Calculated properties

RbYF4 (R-3m) (fixed KYF4 cell) was studied in PBE, where its theoretical smallest direct gap equals 7.606 eV.

Within r2SCAN+rVV10, HfZr2S3Se3 (P3m1) (uniaxial strain ε = -3% along [11-20]) is found to have a theoretical smallest direct gap of 1.235 eV.

GaB5N3P3 (P-6m2) was studied in HSE06@PBE, where its theoretical smallest direct gap equals 0.973 eV.

A 2D sheet of ordered PbS0.5Se0.5 (uniaxially strained by +4% along a shortest lattice vector, transverse dimensions unchanged) was studied in HSEsol, where its theoretical smallest direct gap equals 1.827 eV.

Within PBE0, ordered Sn0.5Si0.5C (P3m1) is found to have a theoretical smallest direct gap of 4.033 eV.

Within PBE, B3 MgO is found to have a theoretical smallest direct gap of 3.483 eV. In experiments on MgO (NaCl type, Fm-3m), the band gap is 8.0 eV.

Within PBEsol, GaAlBN3 (P3m1) is found to have a theoretical smallest direct gap of 3.229 eV.

In4P3As (Amm2) was studied in HSE06@PBE, where its theoretical smallest direct gap equals 1.017 eV.

2H-MoTe2 was studied in rev-vdW-DF2, where its theoretical smallest direct gap equals 1.025 eV. In the lab, it shows a smallest direct gap of 1.06 eV (spectroscopic ellipsometry).

Within PBE0@PBE, NaCl-type RbBr (+3% (110) biaxial strain, out-of-plane dimension fixed) is found to have a theoretical smallest direct gap of 5.899 eV. When unstrained RbBr (Fm-3m) is measured, the band gap is 7.7 eV (single crystal).

Within revPBE, GeSi2N4 (Pm) (+1.6% biaxial strain in the (001) plane) is found to have a theoretical smallest direct gap of 3.586 eV.

Al3GaSb2As2 (Fmm2) (-0.8% biaxial strain in the (001) plane) was studied in PBE, where its theoretical smallest direct gap equals 0.501 eV.

Within LDA, Li2SrNb2O7 (I4/mmm) (+1.5% uniaxial strain along [001]) is found to have a theoretical smallest direct gap of 1.920 eV.

ilmenite CdSnO3 (R-3) was studied in PBE, where its theoretical smallest direct gap equals 1.318 eV. Experimentally, it has a band gap of 3.07 eV (ilmenite).

ordered In0.75Ga0.25As (P-43m) was studied in HSE06, where its theoretical smallest direct gap equals 0.267 eV. Experimentally, In0.75Ga0.25As (alloy, F-43m) has a band gap of 0.57 eV (13 K, photoluminescence).

Within HSE06@PBE, InGaAl2O6 (Cm) (+1.5% [001] uniaxial strain, lateral dimensions fixed) is found to have a theoretical smallest direct gap of 4.394 eV.

Within PBE, YGa4N5 (R-3m) (fixed YSc4N5 cell) is found to have a theoretical smallest direct gap of 0.361 eV.

La3TaO7 (Cmmm) (biaxially strained by -0.5% in the (001) plane) was studied in PBE, where its theoretical smallest direct gap equals 3.705 eV. In the lab, unstrained La3TaO7 (orthorhombic weberite, Cmcm) shows a band gap of 4.6 eV.

NaCuSe (P4/nmm) (uniaxial strain ε = -2.4% along [110]) was studied in WC (remark: doubtful: the gap is so narrow that the bands may be crossed or inverted), where its theoretical smallest direct gap equals 0.020 eV.

Within r2SCAN, brookite TiO2 (Pbca) (+3.6% shear deformation between [010] and [001]) is found to have a theoretical smallest direct gap of 2.730 eV. In the lab, unstrained TiO2 (brookite, Pbca) shows a band gap of 3.2 eV.

WMoS3Se (R3m) was studied in rev-vdW-DF2, where its theoretical smallest direct gap equals 1.100 eV.

corundum-type In2O3 (R-3c) (biaxially strained by +1% in the (0001) plane) was studied in PBEsol, where its theoretical smallest direct gap equals 0.884 eV. In the lab, unstrained In2O3 (Ia-3) shows a band gap of 2.6 eV.

ordered Sc0.5Al0.5N (P3m1) was studied in GW (G0W0@PBE), where its theoretical smallest direct gap equals 4.316 eV.

Within LDA, hexagonal La2O3 (P-3m1) (-0.75% uniaxial strain along [1-100]) is found to have a theoretical smallest direct gap of 3.808 eV. When La2O3 (C-form, Ia-3) is measured, the optical gap is 5.6 eV (film, onset of strong absorption, UV absorption edge).